{"compound": "CrSe2", "space_group": "P-3m1", "system": "+0.75% biaxial strain in the (0001) plane", "method": "rev-vdW-DF2", "lattice parameter a [Å]": 3.514, "cell parameter along the c axis [Å]": 5.595, "calculated density [g/cc]": 5.828, "average distance from each atom to its closest neighbor [Å]": 2.484, "shortest Se–neighbor distance in the first coordination shell [Å]": 2.484, "d_max from Se to its first coordination shell [Å]": 2.484, "experimental value": "unstrained CrSe2 (octahedral coordination, P-3m1): a = 3.399, c = 5.915 Å"}
{"compound": "Zr2Sn2S7Se", "space_group": "No. 156", "system": "at 0.5 GPa", "method": "r2SCAN+D3(BJ)", "lattice parameter a [Å]": 3.671, "cell parameter along the c axis [Å]": 23.57, "calculated density [g/cc]": 4.365, "average distance from each atom to its closest neighbor [Å]": 2.573, "shortest Se–neighbor distance in the first coordination shell [Å]": 2.680, "d_max from Se to its first coordination shell [Å]": 2.680}
{"compound": "Zr3NbC4", "space_group": "No. 166", "system": "+2% biaxial strain in the (0001) plane", "method": "DFT (PBEsol)", "lattice parameter a [Å]": 3.325, "cell parameter along the c axis [Å]": 31.59, "calculated density [g/cc]": 6.828, "average distance from each atom to its closest neighbor [Å]": 2.316, "shortest Nb–neighbor distance in the first coordination shell [Å]": 2.279, "d_max from Nb to its first coordination shell [Å]": 2.279}
{"compound": "ordered Hf0.25Ti0.75O2", "space_group": "No. 21", "system": "-1% biaxial strain in the (001) plane", "method": "DFT (PBEsol)", "lattice parameter a [Å]": 5.343, "cell parameter along the b axis [Å]": 9.742, "cell parameter along the c axis [Å]": 5.466, "calculated density [g/cc]": 5.254, "average distance from each atom to its closest neighbor [Å]": 1.935, "shortest Ti–neighbor distance in the first coordination shell [Å]": 1.909}
{"compound": "Bi2FeAlO6", "space_group": "No. 146", "system": "-1% uniaxial strain along [0001]", "method": "DFT (PBEsol)", "remark": "not the ground state", "lattice parameter a [Å]": 5.483, "cell parameter along the c axis [Å]": 13.42, "calculated density [g/cc]": 8.509, "average distance from each atom to its closest neighbor [Å]": 1.998, "shortest Al–neighbor distance in the first coordination shell [Å]": 1.884, "d_max from Al to its first coordination shell [Å]": 1.967}
{"compound": "LuBi2O4Cl", "space_group": "No. 123", "system": "-1% biaxial strain in the (001) plane", "method": "DFT (PBE)", "lattice parameter a [Å]": 3.816, "cell parameter along the c axis [Å]": 9.101, "calculated density [g/cc]": 8.673, "average distance from each atom to its closest neighbor [Å]": 2.390, "shortest Lu–neighbor distance in the first coordination shell [Å]": 2.333, "d_max from Lu to its first coordination shell [Å]": 2.333, "experimental value": "unstrained LuBi2O4Cl (P4/mmm): a = 3.823, c = 8.856 Å (diffraction)"}
{"compound": "ordered Si2.5Ge0.5Sb4", "space_group": "No. 6", "system": "+2% uniaxial strain along [100]", "method": "DFT (PBEsol)", "lattice parameter a [Å]": 10.99, "cell parameter along the b axis [Å]": 4.323, "cell parameter along the c axis [Å]": 10.81, "calculated density [g/cc]": 4.428, "average distance from each atom to its closest neighbor [Å]": 2.628, "shortest Sb–neighbor distance in the first coordination shell [Å]": 2.600}
{"compound": "BaSrRu2O6", "space_group": "No. 123", "system": "-1% uniaxial strain along [110]", "method": "DFT (PBE)", "lattice parameter a [Å]": 3.994, "cell parameter along the c axis [Å]": 8.021, "calculated density [g/cc]": 6.788, "average distance from each atom to its closest neighbor [Å]": 2.154, "shortest O–neighbor distance in the first coordination shell [Å]": 1.981, "d_max from O to its first coordination shell [Å]": 2.029}
{"compound": "A15 V3Ir", "method": "DFT (LDA)", "lattice parameter a [Å]": 4.692, "calculated density [g/cc]": 11.09, "average distance from each atom to its closest neighbor [Å]": 2.415, "experimental value": "a = 4.785 Å (Cr3Si type)"}
{"compound": "Ca3La3Sn2", "space_group": "No. 47", "method": "DFT (PBEsol)", "lattice parameter a [Å]": 4.906, "cell parameter along the b axis [Å]": 4.964, "cell parameter along the c axis [Å]": 10.07, "calculated density [g/cc]": 5.242, "average distance from each atom to its closest neighbor [Å]": 3.475, "shortest La–neighbor distance in the first coordination shell [Å]": 3.455}
{"compound": "Ni2PtCuAl2", "space_group": "No. 115", "method": "DFT (PBEsol)", "lattice parameter a [Å]": 4.130, "cell parameter along the c axis [Å]": 5.278, "calculated density [g/cc]": 7.931, "average distance from each atom to its closest neighbor [Å]": 2.416, "shortest Pt–neighbor distance in the first coordination shell [Å]": 2.472, "d_max from Pt to its first coordination shell [Å]": 2.639}
{"compound": "ordered In0.5Ga0.5S", "space_group": "No. 186", "method": "r2SCAN+D3(BJ)", "lattice parameter a [Å]": 3.712, "cell parameter along the c axis [Å]": 15.97, "calculated density [g/cc]": 4.332, "average distance from each atom to its closest neighbor [Å]": 2.427, "shortest S–neighbor distance in the first coordination shell [Å]": 2.368, "d_max from S to its first coordination shell [Å]": 2.487}
{"compound": "AgNiPdSn", "space_group": "No. 156", "method": "DFT (PBEsol)", "lattice parameter a [Å]": 3.022, "cell parameter along the c axis [Å]": 8.293, "calculated density [g/cc]": 9.919, "average distance from each atom to its closest neighbor [Å]": 2.610}
{"compound": "Zr2V12GaPb11", "space_group": "P-6m2", "method": "DFT (PBE)", "lattice parameter a [Å]": 5.544, "cell parameter along the c axis [Å]": 18.86}
{"compound": "ZrTi2N3", "space_group": "No. 71", "system": "-3% biaxial strain in the (001) plane", "method": "DFT (r2SCAN)", "lattice parameter a [Å]": 2.995, "cell parameter along the b axis [Å]": 4.251, "cell parameter along the c axis [Å]": 9.468, "calculated density [g/cc]": 6.309, "average distance from each atom to its closest neighbor [Å]": 2.098, "shortest N–neighbor distance in the first coordination shell [Å]": 2.085}
{"compound": "InGaSSe", "space_group": "No. 164", "system": "+1.2% biaxial strain in the (0001) plane", "method": "PBE+D3(BJ)", "lattice parameter a [Å]": 3.845, "cell parameter along the c axis [Å]": 16.02, "calculated density [g/cc]": 4.785, "average distance from each atom to its closest neighbor [Å]": 2.522, "shortest In–neighbor distance in the first coordination shell [Å]": 2.620, "d_max from In to its first coordination shell [Å]": 2.626}
{"compound": "Mg3Cd5Se2Te6", "space_group": "No. 160", "method": "DFT (LDA)", "lattice parameter a [Å]": 4.447, "cell parameter along the c axis [Å]": 87.03, "calculated density [g/cc]": 5.208, "average distance from each atom to its closest neighbor [Å]": 2.706}
{"compound": "Y2Ni2SiTe", "space_group": "R3m", "system": "-1% biaxial strain in the (0001) plane", "method": "DFT (LDA)", "lattice parameter a [Å]": 4.244, "cell parameter along the c axis [Å]": 21.53, "calculated density [g/cc]": 6.687, "average distance from each atom to its closest neighbor [Å]": 2.556, "shortest Y–neighbor distance in the first coordination shell [Å]": 2.449, "d_max from Y to its first coordination shell [Å]": 3.134}
{"compound": "K2Ag4Co2O5", "space_group": "No. 14", "method": "PBE+U", "lattice parameter a [Å]": 6.662, "cell parameter along the b axis [Å]": 6.801, "cell parameter along the c axis [Å]": 12.02, "conventional-cell β [deg]": 122.0}
{"compound": "Ag6Cr2O8BrCl", "space_group": "No. 99", "method": "DFT (LDA)", "lattice parameter a [Å]": 7.169, "cell parameter along the c axis [Å]": 5.206, "calculated density [g/cc]": 6.172, "average distance from each atom to its closest neighbor [Å]": 1.996}
{"compound": "CsLiPb2Cl6", "space_group": "No. 123", "method": "DFT (PBE)", "lattice parameter a [Å]": 5.689, "cell parameter along the c axis [Å]": 11.41, "calculated density [g/cc]": 3.448, "average distance from each atom to its closest neighbor [Å]": 3.057, "shortest Pb–neighbor distance in the first coordination shell [Å]": 2.789, "d_max from Pb to its first coordination shell [Å]": 2.916}
{"compound": "NiAs-type MoN", "space_group": "P63/mmc", "system": "+2.25% biaxial strain in the (0001) plane", "method": "DFT (PBEsol)", "lattice parameter a [Å]": 2.889, "cell parameter along the c axis [Å]": 5.571, "calculated density [g/cc]": 9.067, "average distance from each atom to its closest neighbor [Å]": 2.173, "shortest N–neighbor distance in the first coordination shell [Å]": 2.173, "d_max from N to its first coordination shell [Å]": 2.173, "experimental value": "unstrained MoN (hexagonal): density = 9.2 g/cm³ (298 K)"}
{"compound": "cubic perovskite YAlO3", "space_group": "Pm-3m", "method": "DFT (PBEsol)", "lattice parameter a [Å]": 3.677, "calculated density [g/cc]": 5.476, "average distance from each atom to its closest neighbor [Å]": 1.991, "shortest Al nearest-neighbor distance [Å]": 1.838, "experimental value": "YAlO3 (perovskite, Pnma): density = 5.37 g/cm³ (single crystal)"}
{"compound": "hcp rhodium", "method": "DFT (r2SCAN)", "lattice parameter a [Å]": 2.707, "cell parameter along the c axis [Å]": 4.354, "calculated density [g/cc]": 12.37, "average distance from each atom to its closest neighbor [Å]": 2.680, "shortest Rh–neighbor distance in the first coordination shell [Å]": 2.680, "d_max from Rh to its first coordination shell [Å]": 2.707, "experimental value": "Rh (ccp, Fm-3m): density = 12.41 g/cm³ (293 K)"}
{"compound": "EuCuO2", "space_group": "R-3m", "method": "DFT (PBE)", "lattice parameter a [Å]": 3.695, "cell parameter along the c axis [Å]": 17.11, "calculated density [g/cc]": 6.095, "average distance from each atom to its closest neighbor [Å]": 1.949, "experimental value": "a = 3.63, c = 17.07 Å (diffraction)"}
{"compound": "SrPbF4", "space_group": "No. 166", "system": "-1% biaxial strain in the (0001) plane", "method": "DFT (PBE)", "lattice parameter a [Å]": 4.155, "cell parameter along the c axis [Å]": 20.73, "calculated density [g/cc]": 5.961, "average distance from each atom to its closest neighbor [Å]": 2.547, "shortest Sr–neighbor distance in the first coordination shell [Å]": 2.542, "d_max from Sr to its first coordination shell [Å]": 2.545}
{"compound": "HfTaC2", "space_group": "P2/m", "method": "DFT (PBE)", "lattice parameter a [Å]": 5.588, "cell parameter along the b axis [Å]": 3.225, "cell parameter along the c axis [Å]": 7.890, "calculated density [g/cc]": 13.44, "average distance from each atom to its closest neighbor [Å]": 2.262, "conventional-cell β [deg]": 90.16, "experimental value": "Ta0.5Hf0.5C (alloy, rock salt, Fm-3m): density = 13.6 g/cm³ (X-ray diffraction)"}
{"compound": "BePbSTe", "space_group": "No. 160", "system": "+1.2% uniaxial strain along [11-20]", "method": "rev-vdW-DF2", "lattice parameter a [Å]": 3.395, "cell parameter along the c axis [Å]": 27.49, "calculated density [g/cc]": 6.747, "average distance from each atom to its closest neighbor [Å]": 2.368, "shortest Pb–neighbor distance in the first coordination shell [Å]": 2.820, "d_max from Pb to its first coordination shell [Å]": 2.820}
{"compound": "Al3Ga2As3Sb2", "space_group": "R3m", "method": "DFT (PBE)", "lattice parameter a [Å]": 4.193, "cell parameter along the c axis [Å]": 51.47, "calculated density [g/cc]": 4.377, "average distance from each atom to its closest neighbor [Å]": 2.526}
{"compound": "AuInSn2", "space_group": "No. 164", "method": "DFT (PBE)", "lattice parameter a [Å]": 4.508, "cell parameter along the c axis [Å]": 6.217, "calculated density [g/cc]": 8.337, "average distance from each atom to its closest neighbor [Å]": 2.922}
{"compound": "Sr3Co3Cu5Cd4", "space_group": "No. 186", "method": "DFT (PBE)", "lattice parameter a [Å]": 9.344, "cell parameter along the c axis [Å]": 7.845}
{"compound": "SrFe2ZrO6", "space_group": "No. 123", "system": "at 12 GPa", "method": "DFT (PBEsol)", "lattice parameter a [Å]": 3.634, "cell parameter along the c axis [Å]": 7.313, "calculated density [g/cc]": 6.647, "average distance from each atom to its closest neighbor [Å]": 1.960, "shortest Zr–neighbor distance in the first coordination shell [Å]": 2.383, "d_max from Zr to its first coordination shell [Å]": 2.569}